compound & space group & system & method & remark & result & lab value \\
\hline
hexagonal Mn₄SnSb₃ & No. 187 & spins parallel & DFT (r2SCAN) & - & magnetic moment 1.8 μB/atom & - \\
BaLaFeSnO6 & Pc & spins alternating (001) planes & vdW-DF2 & doubtful: it includes the strain energy of another functional's geometry & energy relative to the ferromagnetically initialized state -63.65 meV per Fe atom & - \\
AlB2-type manganese diboride & - & +1.12% shear strain between [1-100] and [0001] & HISS & doubtful: the result may have an error that comes from the set-up or the analysis & maximum local spin moment 3.646 μB & unstrained MnB2 (P6/mmm): ordered moment = 2.6 μB (powder, for Mn, neutron diffraction) \\
cubic LiLuNiSi & No. 216 & - & DFT (PBEsol) & - & ΔH_f -0.6 eV/atom & - \\
triclinic CaTiSiGeO₇ & No. 1 & - & MACE-MPA-0+D3(BJ) (machine-learned potential) & - & ΔH_f -2.9 eV/atom & - \\
HgSbAs & C2/m & - & optB88-vdW & - & computed E_g 0.0 eV & - \\
MgCu2GeTe4 & Pmm2 & - & TM & - & N(E) within ~0.4 eV of E_F 0.232 states/eV per atom & - \\
trigonal Cr₂PdTe₆ & No. 162 & +1% uniaxial strain along [11-20] & OFR2 & - & magnetic moment 0.6 μB/atom & - \\
tetragonal PbHg₃Te₄ & No. 121 & - & DFT (PBEsol) & - & ΔH_f -0.1 eV/atom & - \\
triclinic Rb₂BaZn₂S₄ & No. 2 & P-1 order with 50% unlike pairs & DFT (r2SCAN) & - & atomic volume 28 Å³ per atom & - \\
AlB3As4 & R3m & +3% uniaxial strain along [1-100], other dimensions held & MACE-MPA-0 (machine-learned potential) & - & E_strain 6.633 meV atom⁻¹; uniaxial stress σ (positive in tension) 4.294 GPa & - \\
trigonal In₅GaN₅As & No. 156 & - & hybrid DFT (HSE06) & - & N(E) within ~0.4 eV of E_F 0.077 states/eV per atom & - \\